Calculated properties

Crystal & Symmetry & Functional & Computed smallest direct gap [eV] & measured \\
\hline
delafossite AgInO$_{2}$ & - & hybrid DFT (HSE06) & 2.523 & smallest direct gap 3.0 eV (3-layer polytype, powder, diffuse reflectance) \\
InGa$_{2}$AlAs$_{4}$ (indium gallium aluminum arsenide) & Cm & HSE06@PBE & 1.281 & - \\